DFT results

Task: estimate the GW (G₀W₀@PBE) result for GeSi3O8 (Pmmm) (+2.25% shear strain between [001] and [100]).
Answer: calculated smallest direct gap 6.630 eV

Task: estimate the DFT (LDA) result for tetragonal lutetium orthoniobate (I4<sub>1</sub>/amd, tetragonal).
Answer: calculated smallest direct gap 3.952 eV

Task: estimate the DFT-r2SCAN result for orthorhombic ordered Mg<sub>0.625</sub>Cd<sub>0.375</sub>S (P222, orthorhombic) (ε_[100] = -1%, uniaxial).
Answer: calculated smallest direct gap 2.998 eV

Q: What does GW (G₀W₀@PBEsol) give for cubic lead(II) titanate?
A: The calculated smallest direct gap is 3.107 eV.

Task: estimate the DFT-PBEsol result for willemite-II trisilicon tetranitride.
Answer: calculated smallest direct gap 4.157 eV
Measurements on Si3N4 (cubic spinel, Fd-3m) find a band gap of 4.8 eV (powder, soft X-ray absorption and emission spectroscopy).

Task: estimate the HSE06@PBE result for rhombohedral ordered Mg<sub>0.5</sub>Hg<sub>0.5</sub>Se<sub>0.5</sub>Te<sub>0.5</sub> (R3m, rhombohedral) (ε_[1-100] = -3%, uniaxial).
Answer: calculated smallest direct gap 0.885 eV

Q: What does DFT-HSE06 give for HfSSe (P3m1) (+4.5% shear strain between [1-100] and [11-20])?
A: The calculated smallest direct gap is 2.050 eV.

Q: What does RPBE give for SiGe (I-4m2)?
A: The calculated smallest direct gap is 0.670 eV.